First-principles data

Compound; Space group; Case; Functional; Remark; Result; lab value
rhombohedral KTe₂O₆; R3̄m, rhombohedral; -; DD-r2SCANH with spin-orbit coupling; -; calculated band gap 2.2 eV; -
tetragonal ZnBe₇O₈; P4̄m2, tetragonal; temperature: 300; hybrid DFT (HSE06); -; lattice thermal cond. κ_latt ∥ c (T = 300 K, HSE06, Boltzmann eq.) 20.36 W/(m K); -
tetragonal CuZn₂AlS₄; I4̄2m, tetragonal; -; hybrid DFT (HSE06); -; calculated band gap 3.0 eV; -
rhombohedral Ag₆Sn₃Ge₄Si₃P₁₂; R3, rhombohedral; (0001) slab; r2SCAN+rVV10; may be polar; surface energy per unit area 1.1 J/m^2; -
LiAl2C2; P-3m1; -; DFT (PBEsol); -; bulk modulus B 92 GPa; -
CsCuGeSe3; Fddd; (010) surface; DFT (r2SCAN); -; surface energy per unit area 0.1 J/m^2; -
trigonal Li₂Ca₃Sc₄O₈; P3̄m1, trigonal; -; DFT (r2SCAN); -; magnetic moment per atom 0.0 μB per atom; -
hexagonal PtGa; P6₃/mmc, hexagonal; (112̄0) slab; DFT (r2SCAN); -; surface energy per unit area 1.3 J/m^2; -
rhombohedral calcium hafnium oxide; R3̄, rhombohedral; -; DFT (r2SCAN); -; formation energy -3.6 eV/atom; CaHfO3 (Pnma): formation enthalpy = -433 kcal/mol, or -3.755 eV/atom (298 K)
Cs6TlGaSb4; I222; -; DFT (r2SCAN); -; atomic volume 48 Å³ per atom; -
trigonal VWMo; P3m1, trigonal; (112̄0) slab; DFT (r2SCAN); -; surface energy per unit area 3.2 J/m^2; -
cubic GeTe; Fm-3m; (100) surface; DFT (r2SCAN); -; ionization energy 4.4 eV; -
Li2O2; P-62m; -; hybrid DFT (HSE06); -; calculated band gap 4.2 eV; Li2O2 (P63/mmc): optical gap = 3.0 eV (powder, 295 K, UV/Vis diffuse reflectance)
AlB2-type niobium diboride; -; -; DFT (r2SCAN); -; bulk modulus B 297 GPa; -
rhombohedral (NH₄)₃PbBiGe₂Te₄F₄; R3m, rhombohedral; -; optB86b-vdW; -; formation energy -0.8 eV/atom; -
monoclinic SrCaVMoO₆; P2₁, monoclinic; -; DFT (r2SCAN); -; atomic volume 12 Å³ per atom; -